{"formula": "Ac2O2Te", "sg": "I4/mmm", "xc": "hybrid DFT (HSE06)", "calculated E_gap [eV]": 2.94}
{"formula": "Ca2AsI", "sg": "R-3m", "xc": "HSE06+D3", "net magnetic moment μ [μ_B/atom]": 0.00}
{"formula": "Li2GeO3", "sg": "Cmc2_1", "xc": "DFT (r2SCAN)", "effective hole mass mh* along the direction of largest mass [m₀]": 8.12, "VB1–VB2 splitting at the VBM [eV]": 0.00, "minimum CB to CB+1 separation ΔE_min around the CBM [eV]": 3.29, "minimum energy spacing between the highest and second-highest valence bands near the band edge [eV]": 0.00, "splitting between the spin-up and spin-down conduction band minima [eV]": 0.00, "splitting between the spin-up and spin-down valence band maxima [eV]": 0.00}
{"formula": "KNi2Sb2", "sg": "I4/mmm", "xc": "DFT (r2SCAN)", "average volume per atom [Å³/atom]": 23.6}
{"formula": "Bi2Ge3Te6", "sg": "R3m", "xc": "r2SCAN+D4", "formation energy from the elements [eV/atom]": -0.11, "experiment": "Bi2Ge3Te6 (R-3m): formation enthalpy -0.2515 eV/atom (powder, 298 K, EMF of concentration cells)"}
{"formula": "Na2Sr2PbO5", "sg": "P-1", "xc": "DFT (r2SCAN)", "calculated E_gap [eV]": 1.96}
{"formula": "KBiO2", "sg": "Cm", "xc": "r2SCAN, of the electrons alone, at long wavelengths", "real part of the refractive index": 2.136, "birefringence magnitude": 0.472}
{"formula": "NbS2ICl", "sg": "P-1", "xc": "DD-r2SCANH with spin-orbit coupling", "calculated E_gap [eV]": 2.68}
{"formula": "NaRaP", "sg": "P6_3/mmc", "xc": "r2SCAN, of the electrons alone, at long wavelengths", "birefringence magnitude": 0.163, "real part of the refractive index": 2.752}
{"formula": "Zr5Ge3B", "sg": "P-1", "xc": "DFT (r2SCAN)", "formation energy from the elements [eV/atom]": -0.77}
{"formula": "α-UO3", "sg": "P-3m1", "xc": "r2SCAN+D4", "mass density [g/cm3]": 9.34, "formation energy ΔEcp relative to the most competing phases [meV per atom]": 44, "experiment": "density 7.3 g/cm³ (α, hexagonal)"}
{"formula": "ZrPb", "sg": "P4/mmm", "xc": "DFT (r2SCAN)", "mass density [g/cm3]": 10.46, "formation energy ΔEcp relative to the most competing phases [meV per atom]": 150, "cohesive energy of the solid [eV/atom]": 4.45, "N(EF) [per eV per atom]": 0.37}